Calculations on MgB₂C₃ (C2/c) with r2SCAN yield a calculated Eg of 0.97 eV.
Calculations on LiAl(CO3)2 (R-3) with HSE06 yield a calculated Eg of 6.81 eV.
Calculations on Ag₃CuTeSe (I2₁3) with HSE06+D3 yield a calculated Eg of 0.91 eV.
With r2SCAN+U, we obtain for Mg₂MnAl₂V₃O₂(PO₄)₄(OH)F (P1) a calculated Eg of 0.97 eV.
With HSE06, we obtain for the bismuth manganese telluride Bi₂MnTe₄ (R3̄m) a calculated Eg of 1.13 eV. Measurements on Bi2MnTe4 (R-3m) find a band gap of 0.17 eV (single crystal, 30 K, infrared interband onset).
With r2SCAN+rVV10, we obtain for the rhodium tantalum molybdenum oxide RhTaMoO₇ (C222₁) (nonmagnetic calculation) a calculated Eg of 0.91 eV.
With HSE06, we obtain for Li₂FeP₄O₁₂ (Pnna) a calculated Eg of 4.47 eV.
With r2SCAN, we obtain for the silver scandium sulfide AgScS₂ (P3m1) a calculated Eg of 1.83 eV.
With HSE06, we obtain for the iron tungsten oxide Fe₂W₂O₉ (P2₁/m) a calculated Eg of 2.95 eV.
With HSE06, we obtain for YZrIrO6 (P21/c) a calculated Eg of 1.39 eV.
Calculations on the cadmium molybdenum nitride CdMoN₂ (P6₃/mmc) with HSE06 yield a calculated Eg of 0.00 eV.
With r2SCAN, we obtain for the titanium ruthenium gallium germanide Ti₃RuGa₂Ge₃ (I4mm) a calculated Eg of 0.00 eV.
Calculations on monoclinic InSe with HSE06 yield a calculated Eg of 1.58 eV. As measured, InSe (phase not stated) has a band gap of 1.25 eV.
Calculations on Fe3C-type Pt₃Si with r2SCAN yield a calculated Eg of 0.00 eV.
With r2SCAN+rVV10, we obtain for LaYTeO₆ (P2/c) a calculated Eg of 3.28 eV.
Calculations on the platinum tin oxide PtSnO (P4₂/mmc) with r2SCAN+rVV10 yield a calculated Eg of 0.00 eV.
Calculations on R-Nb₂O₅ with r2SCAN+rVV10 yield a calculated Eg of 2.69 eV. As measured, Nb2O5 (phase not stated) has a band gap of 3.49 eV.
With HSE06, we obtain for MgNiGeO₄ (Imma) a calculated Eg of 5.03 eV.
With HSE06, we obtain for spinel Mg₂SiO₄ a calculated Eg of 6.99 eV. When Mg2SiO4 (forsterite, olivine, Pnma) is measured, the band gap is 8.8 eV (approximate).
Calculations on the molybdenum phosphide MoP₂ (P6₃/mmc) (nonmagnetic calculation) with r2SCAN+rVV10 yield a calculated Eg of 0.11 eV. Experiment gives MoP2 (orthorhombic Cmc21) a band gap of 0 eV (metallic, no gap).
With HSE06, we obtain for the cesium strontium cadmium telluride Cs₄SrCdTe₄ (I222) a calculated Eg of 2.82 eV.
With HSE06, we obtain for the silver zinc iron fluoride Ag₃ZnFe₃F₁₄ (R3̄m) a calculated Eg of 1.32 eV.
Calculations on the magnesium mercury oxide MgHg₃O₄ (R3̄m) with r2SCAN+rVV10 yield a calculated Eg of 0.44 eV.
With G0W0 with spin-orbit coupling, we obtain for the bismuth oxide Bi₂O₃ (P4̄2₁c) a calculated Eg of 2.75 eV. As measured, it has a band gap of 2.58 eV (β, tetragonal).
With r2SCAN, we obtain for SiB₃N₄ (R3̄m) a calculated Eg of 3.56 eV.
With HSE06, we obtain for the bismuth gallium oxide BiGaO₃ (I4/m) a calculated Eg of 2.90 eV.
Calculations on Hf₂ON₂ (C2/m) with evGW0 yield a calculated Eg of 3.68 eV.
With HSE06, we obtain for NaOH (Pbcm) a calculated Eg of 5.39 eV.
Calculations on L21 ScNi₂Al with r2SCAN yield a calculated Eg of 0.00 eV.
Calculations on K3V2O6 (Cmmm) with HSE06 yield a calculated Eg of 2.29 eV.
Calculations on the bismuth zinc titanium oxide Bi₂ZnTiO₆ (R3) with r2SCAN yield a calculated Eg of 3.13 eV.
With HSE06, we obtain for the lanthanum scandium aluminum oxide La₃Sc₂AlO₉ (C2/c) a calculated Eg of 5.57 eV.